DFT results

We ran MS-B86bl on elpasolite-type Cs2KAgF6 and found that its volume is 21.6 Å³ per atom. When Cs2KAgF6 (Fm-3m) is measured, the volume is 19.31 Å³/atom (diffraction).